Measurements on Mg2NF (I41/amd) find a volume of 11.00 Å³/atom (diffraction). r²SCAN predicts that Mg2NF (space group I41/amd) has a volume of 11 Å³ per atom.